{"compound": "trigonal AuCu2Ag", "space_group": "P3m1", "system": "biaxially strained by -1.2% in the (10-10) plane", "method": "EAM (force field)", "volume [Å³ per atom]": 14.6}
{"compound": "orthorhombic RuZrCaSrO6", "space_group": "Pmmm", "method": "GGA-PBEsol", "volume [Å³ per atom]": 12.7}
{"compound": "Ta2AsP", "space_group": "Imm2", "system": "-3% biaxial strain in the (001) plane", "method": "vdW-DF-C09", "volume [Å³ per atom]": 16.0}
{"compound": "orthorhombic PtIrReV", "space_group": "Pmm2", "system": "biaxially strained by -1.5% in the (001) plane", "method": "GGA-PBE", "longest distance from Pt to its first shell of neighbours [Å]": 2.809, "strain normal to the (001) plane [%]": 1.026}
{"compound": "hexagonal In2ZnLa2Li", "space_group": "P-6m2", "method": "WC", "remark": "doubtful: it includes the strain energy of another functional's geometry", "formation energy [eV per atom]": -0.35}
{"compound": "Ca2FeIn2O6", "space_group": "C2/m", "method": "PBE+U", "volume [Å³ per atom]": 13.8}
{"compound": "trigonal Cd3S2Te", "space_group": "P3m1", "method": "vdW-DF", "lowest optical phonon at the zone centre (negative if imaginary) [cm⁻¹]": 27.11}
{"compound": "delafossite AgInO2", "space_group": "R-3m", "method": "MACE-MPA-0 (machine-learned potential)", "volume [Å³ per atom]": 15.6, "measured": "volume 14.63 Å³/atom (diffraction)"}
{"compound": "MoSnS2Se2", "system": "freestanding sheet", "method": "HSE06", "remark": "doubtful", "work function [eV]": 5.54}
{"compound": "hexagonal SnIn", "space_group": "P63/mmc", "method": "r²SCAN", "volume [Å³ per atom]": 28.8}
{"compound": "orthorhombic TaTiO4", "space_group": "Pnc2", "method": "PET-OMat-S (machine-learned potential)", "volume [Å³ per atom]": 11.4}
{"compound": "rhombohedral InSbSe2Te", "space_group": "R3m", "system": "biaxially strained by +2% in the (0001) plane", "method": "PBE+D3(BJ)", "volume [Å³ per atom]": 27.9}
{"compound": "Mo2S3Se", "space_group": "Cm", "method": "rev-vdW-DF2", "calculated band gap [eV]": 0.72, "measured": "Mo2S3Se (alloy, P63/mmc): optical gap 1.79 eV (1 layer, photoluminescence)"}
{"compound": "cubic AgCoMnGe", "space_group": "F-43m", "method": "PET-OMat-S (machine-learned potential)", "lowest optical phonon at the zone centre (negative if imaginary) [cm⁻¹]": 104.6}
{"compound": "Mg4SnSiO8", "space_group": "C2/m", "method": "HSE06@PBE", "calculated band gap [eV]": 4.67}
{"compound": "tetragonal Al4NiRu", "space_group": "I4/mmm", "system": "biaxially strained by -1% in the (001) plane", "method": "PET-OMat-S (machine-learned potential)", "volume [Å³ per atom]": 15.9}
{"compound": "hexagonal yttrium phosphate", "space_group": "P6222", "method": "GGA-PBEsol", "volume [Å³ per atom]": 14.1, "measured": "YPO4 (I41/amd): volume 11.87 Å³/atom (diffraction)"}
{"compound": "monoclinic Pt4GeSi3", "space_group": "Pm", "method": "GGA-PBEsol", "formation energy [eV per atom]": -0.67}
{"compound": "Ta5P6", "space_group": "P63/mcm", "system": "+2% uniaxial strain along [11-20]", "method": "PET-OMat-S (machine-learned potential)", "volume [Å³ per atom]": 16.9}
{"compound": "monoclinic NbTaHf6C8", "space_group": "C2/m", "system": "biaxially strained by -1.5% in the (001) plane", "method": "SevenNet-0 (machine-learned potential)", "volume [Å³ per atom]": 12.0}
{"compound": "monoclinic PbSnBr4", "space_group": "P2/m", "system": "strained +1.8% in shear between [010] and [001]", "method": "SCAN", "mean electron effective mass [electron masses]": 0.41}
{"compound": "orthorhombic Si2CO6", "space_group": "C222", "system": "at a pressure of 2.5 GPa", "method": "HSE06@PBE", "calculated smallest direct gap [eV]": 8.079}
{"compound": "Cd2SSe", "space_group": "P-4m2", "system": "+1.2% shear strain between [100] and [001]", "method": "MACE-MPA-0 (machine-learned potential)", "remark": "without LO-TO splitting", "highest zone-center phonon frequency [cm⁻¹]": 227}
{"compound": "rhombohedral Ta2Zr2HfN5", "space_group": "R-3m", "method": "PET-MAD-S 1.6 (machine-learned potential)", "remark": "without LO-TO splitting", "highest zone-center phonon frequency [cm⁻¹]": 543}